Calculated properties

PtCr<sub>6</sub>W in Pm-3, #200, ISPIN = 1; r2SCAN; mass density 11.38 g cm⁻³; crystal binding energy relative to isolated atoms 4.02 eV atom⁻¹; density of states at the Fermi level 0.92 per eV per atom
chalcopyrite LiInSe2 in I-42d; HSE06; magnetic moment 0.00 μB/atom
hexagonal Al3 C3 U1 in P63/mmc; r2SCAN+rVV10; formation energy from the elements -0.32 eV atom⁻¹
Zn<sub>2</sub>MgP<sub>2</sub> in P4<sub>2</sub>/nmc, #137; r2SCAN, on the structure from HSEsol; r2SCAN electronic dielectric constant ε<sub>∞</sub> 8.89
Hg<sub>5</sub>SCl<sub>4</sub> in P-1, #2; r2SCAN+rVV10; magnetic moment 0.00 μB/atom
TcCsH<sub>8</sub> in C2/m, #12; r2SCAN; mass density 2.60 g cm⁻³; crystal binding energy relative to isolated atoms 2.68 eV atom⁻¹
Li2CuO2 in Immm; HSE06+D3; volume 9.2 Å³/atom [experimental value: volume = 9.62 Å³/atom (diffraction)]
PtPdNi in Imm2, #44; PBE; maximum magnetic moment on an individual atom 0.88 Bohr magnetons; saturation magnetization 0.42 T; abs(P(E<sub>F</sub>)) 69 %; lowest energy among non-FM spin configurations, referenced to FM 45 meV per magnetic atom
ThBi<sub>2</sub>Se<sub>5</sub> in P-3m1, #164; r2SCAN+rVV10; volume 31.0 Å³/atom
SrMnTc2O6 in P42/nmc; r2SCAN+U; mass density 6.22 g cm⁻³; formation energy with respect to competing phases 14 meV atom⁻¹
Ag2BeSiO4 in I-4; PBEsol; mass density 5.99 g cm⁻³
Hg<sub>3</sub>AsSe<sub>4</sub>Cl in P6<sub>3</sub>mc, #186; HSE06; computed bandgap energy 1.85 eV
In<sub>3</sub>La<sub>5</sub>Br in P6<sub>3</sub>/mcm, #193; r2SCAN; volume 32.4 Å³/atom [experimental value: volume = 31.74 Å³/atom (293 K, diffraction)]
KAu2 in Fd-3m; r2SCAN; mass density 10.68 g cm⁻³; formation energy with respect to competing phases 8 meV atom⁻¹; crystal binding energy relative to isolated atoms 2.89 eV atom⁻¹; density of states at the Fermi level 0.28 per eV per atom
Ga<sub>4</sub>MnCuS<sub>8</sub> in P1, #1; PBEsol; maximum magnetic moment on an individual atom 3.48 Bohr magnetons; saturation magnetization 0.17 T; abs(P(E<sub>F</sub>)) 100 %; lowest energy among non-FM spin configurations, referenced to FM 8 meV per magnetic atom
Cr(OH)2 in C2/m, start: HSE06; G0W0@HSE06; G₀W₀(HSE06) fundamental gap 4.41 eV; spin-conserving E<sub>g</sub>^dir (G0W0/HSE06) 4.62 eV; CBM exchange splitting (G0W0, HSE06 starting point) 0.00 eV; VBM spin splitting (G0W0, HSE06 starting point) 0.00 eV
VCoRb<sub>2</sub>Cl<sub>6</sub> in Pnnm, #58; r2SCAN; volume 25.2 Å³/atom
Ni<sub>2</sub>SrP<sub>4</sub> in I4/mmm, #139, element: Sr; PBEsol, harmonic; lowest non-acoustic phonon frequency at Γ using the PBEsol functional (negative values denote imaginary modes) 81 cm⁻¹; highest Γ-point phonon frequency without LO-TO splitting (PBEsol) 501 cm⁻¹; lowest phonon frequency at cell-doubling q-points (PBEsol, negative if imaginary) 59 cm⁻¹; most negative imaginary-mode wavenumber calculated with the PBEsol functional (0 if none) 0 cm⁻¹; maximum lattice vibrational frequency at the PBEsol level 506 cm⁻¹; mean vibrational frequency calculated with the PBEsol functional 250 cm⁻¹
CoK<sub>2</sub>I<sub>4</sub> in P2<sub>1</sub>, #4; r2SCAN+U+rVV10; volume 39.8 Å³/atom
PtLaSrH<sub>5</sub> in P-6m2, #187; r2SCAN; magnetic moment 0.00 μB/atom
BiTl<sub>2</sub>Na<sub>5</sub> in R3m, #160; r2SCAN; volume 27.3 Å³/atom
NiNa<sub>2</sub>F<sub>6</sub> in P321, #150; HSE06; magnetic moment 0.00 μB/atom
CdNa<sub>2</sub>S<sub>2</sub> in P2<sub>1</sub>/c, #14; r2SCAN+rVV10; magnetic moment 0.00 μB/atom
YbLu2O4 in Cmcm; r2SCAN; magnetic moment 0.00 μB/atom